DFT results

SiSn [R-3m] by DFT (PBE) -> a 4.236 Å, c-axis length 21.45 Å, ρ 4.386 g/cm^3, average nearest-neighbor distance 2.574 Å, closest contact distance among atoms other than hydrogen 2.529 Å
CuAl2-type chromium diantimonide by DFT (PBE) -> a 6.532 Å, c-axis length 5.759 Å
Li2TaNbO6 [R3], Zr substituting for Nb, 1 in 4 by DFT (PBE) -> a 5.206 Å, c-axis length 14.05 Å, ⟨d⟩ from the doped site to its 6 NNs 2.098 Å, relative change in volume per atom 1.341 %
scandium oxysulfide (Sc₂O₂S) [P6₃/mmc, no. 194], Ti dopant on a Sc site, 8.33% Ti by DFT (PBEsol) -> a 3.501 Å, c-axis length 12.41 Å, ⟨d⟩ from the doped site to its 4 NNs 2.046 Å, relative change in volume per atom -0.847 %
Zn₃HgS₂Te₂ [P3m1, no. 156], Cl dopant on a S site (next to 4 Zn), 25% Cl by DFT (PBEsol) -> a 4.225 Å, c-axis length 13.46 Å, ⟨d⟩ from the doped site to its 4 NNs 2.524 Å, relative change in volume per atom 3.739 %
MgTiTa₂O₈ [P2, no. 3] by DFT (PBEsol) -> a 4.650 Å, lattice parameter b 5.636 Å, c-axis length 5.003 Å
Mg₂CdZnO₄ [R3m, no. 160], Cu dopant on a Cd site, 1 in 4 by DFT (PBE) -> a 3.089 Å, c-axis length 30.73 Å, ⟨d⟩ from the doped site to its 6 NNs 2.251 Å, relative change in volume per atom -1.434 %
GeSi3 [Cm], B substituting for Si (site 2 of 9), 2.78% B by DFT (PBEsol) -> a 20.07 Å, lattice parameter b 3.859 Å, c-axis length 6.688 Å, ⟨d⟩ from the doped site to its 4 NNs 2.080 Å, relative change in volume per atom -1.979 %
TaNb₃Al₁₂ [Pmmm, no. 47] by DFT (PBE) -> a 3.852 Å, lattice parameter b 7.706 Å, c-axis length 8.616 Å
Hf₂ZrSe₆ [P-3m1, no. 164] by PBE+D3(BJ) -> a 3.725 Å, c-axis length 18.18 Å
α-quartz silica, Ga dopant on a Si site, 1 in 9 by DFT (PBE) -> a 5.085 Å, c-axis length 5.553 Å, ⟨d⟩ from the doped site to its 4 NNs 1.828 Å, relative change in volume per atom 3.968 %
chromium tetraboride (CrB₄) [Immm, no. 71] by DFT (LDA) -> a 2.807 Å, lattice parameter b 4.675 Å, c-axis length 5.423 Å, ρ 4.444 g/cm^3, average nearest-neighbor distance 1.781 Å, minimum atomic pair distance r_min 1.709 Å; vs measured: a = 2.872, b = 4.748, c = 5.486 Å (293 K, diffraction, on the paper's own axes); CrB4 (Pnnm): density 4.25 g/cm³ (theoretical density)
TaMoS₃Te [P3m1, no. 156] by PBE+D3(BJ) -> a 3.225 Å, c-axis length 12.70 Å
Ni₂GeSi [Pmc2₁, no. 26] by DFT (PBEsol) -> a 3.388 Å, lattice parameter b 5.640 Å, c-axis length 5.223 Å, ρ 7.258 g/cm^3, average nearest-neighbor distance 2.292 Å, minimum atomic pair distance r_min 2.268 Å
Hf₈Al₃Ge [P422, no. 89], In dopant on an Al site (site 2 of 3), 1 in 6 by DFT (PBEsol) -> a 6.698 Å, c-axis length 5.276 Å, ⟨d⟩ from the doped site to its 10 NNs 2.862 Å, relative change in volume per atom 1.336 %
WMoO6 [Pmn21], Cl substituting for O (site 4 of 6), 4.17% Cl by rev-vdW-DF2 -> a 3.787 Å, lattice parameter b 15.77 Å, c-axis length 3.745 Å, ⟨d⟩ from the doped site to its 2 NNs 2.451 Å, relative change in volume per atom 9.779 %
KAu₄In₆ [P-6m2, no. 187], Cd dopant on an In site (4-fold site), 8.33% Cd by DFT (r2SCAN) -> a 8.208 Å, c-axis length 4.420 Å, ⟨d⟩ from the doped site to its 4 NNs 2.921 Å, relative change in volume per atom -0.334 %
SnGe2SiO8 [Imm2] by DFT (r2SCAN) -> a 6.238 Å, lattice parameter b 6.356 Å, c-axis length 5.834 Å
MnCoP [Pnma] by DFT (PBEsol) -> a 5.771 Å, lattice parameter b 3.412 Å, c-axis length 6.592 Å; vs measured: a = 5.96, b = 3.49, c = 6.717 Å (diffraction, on the paper's own axes)
HfSnMoS₆, free-standing 2D crystal by DFT (PBEsol) -> a 6.236 Å, thickness between the outermost atoms 2.829 Å
InGa₂AlO₆ [Cm, no. 8] by DFT (PBEsol) -> a 12.24 Å, lattice parameter b 3.088 Å, c-axis length 6.025 Å
sodium manganese dioxide (NaMnO₂) [P-1, no. 2], Ti dopant on a Mn site, 1 in 8 by DFT (PBE) -> a 2.896 Å, lattice parameter b 3.198 Å, c-axis length 5.598 Å, ⟨d⟩ from the doped site to its 4 NNs 1.978 Å, relative change in volume per atom -0.777 %
GaAl₆N₇ [R3m, no. 160] by DFT (r2SCAN) -> a 3.102 Å, c-axis length 53.20 Å
CoCuInSb [Pmn2₁, no. 31], As dopant on a Sb site, 12.5% As by DFT (PBE) -> a 3.956 Å, lattice parameter b 5.107 Å, c-axis length 7.093 Å, ⟨d⟩ from the doped site to its 6 NNs 2.514 Å, relative change in volume per atom -1.162 %
BiSb3SeTe5 [R3m], P substituting for Se, 1 in 4 by PBE+D3(BJ) -> a 4.230 Å, c-axis length 59.34 Å, ⟨d⟩ from the doped site to its 3 NNs 2.766 Å, relative change in volume per atom -1.423 %
2H-WSe2 [P63/mmc], Bi substituting for Se, 1 in 16 by PBE+D3(BJ) -> a 3.281 Å, c-axis length 13.00 Å, ⟨d⟩ from the doped site to its 3 NNs 2.863 Å, relative change in volume per atom 1.990 %
Ti₄Al₂CN [P-3m1, no. 164], Si dopant on an Al site, 1 in 8 by DFT (PBEsol) -> a 2.998 Å, c-axis length 13.47 Å, ⟨d⟩ from the doped site to its 12 NNs 2.888 Å, relative change in volume per atom -1.053 %
Ga₆AlP₂As₅ [R3m, no. 160], Se dopant on a P site (next to 4 Ga), 25% Se by DFT (r2SCAN) -> a 3.997 Å, c-axis length 68.52 Å, ⟨d⟩ from the doped site to its 4 NNs 2.531 Å, relative change in volume per atom 2.455 %
Sn₃PbSe₄ [Pm-3m, no. 221] by DFT (PBEsol) -> a 5.994 Å
In₄Ga₂P₃Sb₃ [P3m1, no. 156], Ti dopant on a Ga site (next to 4 P), 16.7% Ti by DFT (PBEsol) -> a 4.283 Å, c-axis length 21.13 Å, ⟨d⟩ from the doped site to its 4 NNs 2.504 Å, relative change in volume per atom -0.080 %
Ga₂TeSe [R3m, no. 160] by PBE+D3(BJ) -> a 3.939 Å, c-axis length 24.30 Å, ρ 5.279 g/cm^3, average nearest-neighbor distance 2.517 Å, average interlayer spacing 8.101 Å
Mg₂Zn₃S₅ [Cm, no. 8] by DFT (r2SCAN) -> a 6.732 Å, lattice parameter b 3.887 Å, c-axis length 16.05 Å